| crystal | space group | system | experimental value | method | remark | E<sub>f</sub> [eV/atom] |
|---|---|---|---|---|---|---|
| YNiAl2 | Cmcm | - | - | revPBE | - | -0.6 |
| lithium gadolinium tetrafluoride (LiGdF<sub>4</sub>) | I4<sub>1</sub>/a, No. 88 | - | - | r2SCAN0 | - | -4.1 |
| Tl3PS4 | Pnma | - | - | r2SCAN+rVV10 | - | -0.5 |
| rock-salt CsH | Fm-3m | - | formation enthalpy = -13.48 kcal/mol, or -0.2923 eV/atom (298 K, dissociation pressure) | rev-vdW-DF2 | - | -0.2 |
| HfAu | P4/nmm | - | - | B3LYP | - | -0.6 |
| SnP<sub>2</sub>S<sub>6</sub> | R3, No. 146 | - | - | PBE+D3 | - | -0.3 |
| CsCl-type ErAu | - | - | - | rev-vdW-DF2 | - | -0.9 |
| fluorite-type strontium dichloride | - | - | formation enthalpy = -828.9 kJ/mol (cubic, 298 K) | PBEsol | - | -2.6 |
| ZrSiO4 | I41/amd | - | formation enthalpy = -2033.4 kJ/mol (zircon, 298 K) | r2SCAN | - | -3.4 |
| calcium metavanadate (CaV<sub>2</sub>O<sub>6</sub>) | C2/m, No. 12 | - | formation enthalpy = -2329.3 kJ/mol (single crystal, 298 K) | revTPSS | it relaxed far from the starting structure | -2.6 |
| hexagonal chromium disilicide | - | - | formation enthalpy = -100.4 kJ/mol (C40, 298 K) | r2SCAN+D4 | - | -0.3 |
| Ba<sub>4</sub>Au<sub>3</sub>Ge<sub>20</sub> | Pm-3n, No. 223 | - | - | B3LYP | - | -0.3 |
| ZrIrSn | P-62c, No. 190 | - | - | revPBE | - | -0.7 |
| yttrium nickel borocarbide (YNi<sub>2</sub>B<sub>2</sub>C) | I4/mmm, No. 139 | - | - | LAK | - | -0.4 |
| Y<sub>5</sub>Pb<sub>3</sub> | P6<sub>3</sub>/mcm, No. 193 | - | formation enthalpy = -0.672 eV per atom (give or take 0.037, by direct synthesis calorimetry) | r2SCAN+rVV10 | - | -0.8 |
| Y<sub>5</sub>Sn<sub>3</sub> | P6<sub>3</sub>/mcm, No. 193 | - | formation enthalpy = -582.4 kJ/mol (calorimetry) | vdW-DF2 | - | -0.6 |
| hexagonal Pd2Ge | P-62m | - | - | HSE06 | - | -0.7 |
| phenakite (beryllium orthosilicate) | - | - | formation enthalpy = -2117 kJ/mol (298 K, NIST-JANAF thermochemical tables) | PBEsol | - | -2.8 |
| A-lanthanum(III) oxide | - | - | formation enthalpy = -1790 kJ/mol (298 K, thermochemical tables) | PBE | - | -3.4 |
| barium boride (BaB<sub>6</sub>) | Pm-3m, No. 221 | - | formation enthalpy = -79.6 kcal/mol (298 K) | LAK | - | -0.5 |
| EuO | Fm-3m | on the r2SCAN structure | formation enthalpy = -592 kJ/mol (298 K) | RPA | from ferromagnetic distorted bcc Eu | -3.1 |
| alpha-beryllium dichloride | Ibam, No. 72 | - | formation enthalpy = -494 kJ/mol (SiS2 type) | PBE0 | - | -1.6 |
| zinc-blende cadmium(II) telluride | F-43m, No. 216 | - | formation enthalpy = -102 kJ/mol (298 K) | PBE0 | - | -0.6 |
| Mn<sub>2</sub>ZnAs<sub>2</sub> | P-3m1, No. 164 | - | - | RPBE | - | 0.0 |
| FeB-type titanium monosilicide | - | - | formation enthalpy = -39.2 kcal/mol (298 K) | SCAN | - | -0.8 |
| strontium gallate (SrGa<sub>2</sub>O<sub>4</sub>) | P2<sub>1</sub>/c, No. 14 | - | - | PBEsol | - | -2.3 |
| antifluorite dilithium oxide | - | - | formation enthalpy = -142.4 kcal/mol (fluorite type, 298 K) | PET-OMATPES (a learned potential that was trained on r2SCAN), at its own relaxed structure and not DFT's | - | -2.0 |
| Sc3CrO6 | R-3 | - | - | r2SCAN+D3 | - | -3.5 |
| Ba<sub>3</sub>Tb<sub>2</sub>P<sub>4</sub>S<sub>16</sub> | Pbcn, No. 60 | - | - | B3LYP | - | -1.3 |
| AlB2-type vanadium diboride | P6/mmm, No. 191 | - | formation enthalpy = -203.9 kJ/mol (hexagonal) | RPBE | - | -0.7 |
| alpha-BiB3O6 | C2 | - | - | PBE+D3 | - | -2.2 |
| KInSe2 | C2/c | - | - | RPBE | - | -0.9 |